Calculated properties

* IrBa2 (No. 136), (210)-oriented surface: DFT-PBE surface energy 0.40 J/m²
* Al2Ga2SeS5 (No. 10), (001)-oriented surface: band alignment in G0W0 (on r2SCAN's bands) G₀W₀ ionisation potential (IP) 8.46 eV, E_vac − E_CBM (G0W0, most stable face) 5.49 eV
* CdK4As2 (No. 166): DFT-r2SCAN atomic volume 38.4 Å3/atom [lab value: volume 38.42 Å³/atom (diffraction)]
* La2NCl3 (Ibam): DFT-r2SCAN magnetic moment per atom 0.00 μB/atom
* HfH2P2O6 (No. 164): r2SCAN+rVV10 magnetic moment per atom 0.00 μB/atom
* PtCa (No. 221): DFT-r2SCAN magnetic moment per atom 0.00 μB/atom
* CuI, doped with 10^15 cm⁻³ Li, grown at 150 °C with anion share 0.85: VASP (PBEsol with hybrid band edges) log₁₀(p/cm⁻³) 18.58, acceptor level E_A 0.150 eV, log10 of the compensating charge concentration in cm⁻³ 15.43, supersaturation expressed as a chemical potential difference -0.507 eV
* H3C-Si(O)(O)-Si-H dimer structure (ε = −1.5%): VASP (PBE, initial state) Si 2p core-level shift of the right atom -0.06 eV
* Cd2SF2 (No. 164): r2SCAN+rVV10 formation enthalpy -1.80 eV/atom
* PbPd2La2 (No. 127): DFT-r2SCAN atomic volume 25.3 Å3/atom [lab value: volume 24.87 Å³/atom (diffraction)]
* TaScN2 (No. 194), (10-12)-oriented surface: DFT-r2SCAN vacuum work function 3.96 eV
* hydrogen dissolved in Ir alloyed with 10000 ppm Ru at 480 °C under +0.75 GPa: PBE with harmonic solubility and trapping (remark: positive pressure is hydrostatic tension) log10(K_S,app [mol/(m³ Pa^½)]) -6.34
* unstrained W–20Mo–10Re: PBE in a virtual crystal modulus of elasticity in shear 150 GPa, tetragonal shear modulus C′ 159 GPa, Peierls stress 1.25 GPa
* AgPdH (No. 123): DFT-r2SCAN ρ 10.30 g/cm3, cohesive energy 3.18 eV/atom, density of states at the Fermi level 0.15 per eV per atom
* GaAs, doped with 10^15.9 cm⁻³ Be, grown at 900 °C with anion share 0.4: VASP (PBEsol with hybrid band edges) log₁₀(p/cm⁻³) 16.08, log10 of the compensating charge concentration in cm⁻³ 14.15, log₁₀ solid solubility (cm⁻³) 20.05, supersaturation expressed as a chemical potential difference -1.67 eV
* BiLiO2 (No. 166): r2SCAN+rVV10 formation enthalpy -1.45 eV/atom
* crystal of CuAlS2 grown at anion share 1, copper share 0.75 and a temperature of 950 °C, with arsenic doping of 10^18 per cm³: VASP (PBEsol) supersaturation expressed as a chemical potential difference -0.120 eV
* BePtSi (No. 62): DFT-r2SCAN ρ 10.21 g/cm3, cohesive energy 5.08 eV/atom, density of states at the Fermi level 0.236 per eV per atom
* IrBa (No. 129): DFT-PBE atomic volume 31.4 Å3/atom
* InSe: monolayer InSe with 3 S added and 1 Se removed, structure 7a15b4: our DFT code (PBEsol) energy change from the start -1.82 eV
* Pt3CaO4 (No. 223), (211)-oriented surface, terminated at a different atomic plane: r2SCAN+rVV10 surface energy 1.98 J/m²
* Fe4ErGe2 (No. 58): DFT-r2SCAN formation enthalpy -0.30 eV/atom
* Be2Y2SiO7 (No. 113): r2SCAN (on a learned potential's structures, which DFT didn't relax again where its forces were small, with any size correction from that potential's own relaxations) diffusion barrier for interstitial Cu 1.15 eV
* CdLu2Se4 (No. 13): r2SCAN+rVV10 calculated minimum direct band gap 2.16 eV